Computed values

BaCrSb2 (I4/mmm), -0.75% uniaxial strain along [001]; PBEsol; volume 28.4 A^3/atom
cubic BaFeO3 (Pm-3m), -1% biaxial strain in the (001) plane; PBEsol; volume 11.6 A^3/atom [experiment: unstrained BaFeO3 (R3m): volume 13.08 Å³/atom (293 K, diffraction)]
YScAl2O6 (I-42m); SevenNet-l3i5+D3(BJ) (machine-learned potential); min. optical phonon freq. at Γ (imag. as negative) -229.4 cm-1
SiSSe (P3m1); r2SCAN0; calculated E_gap 2.23 eV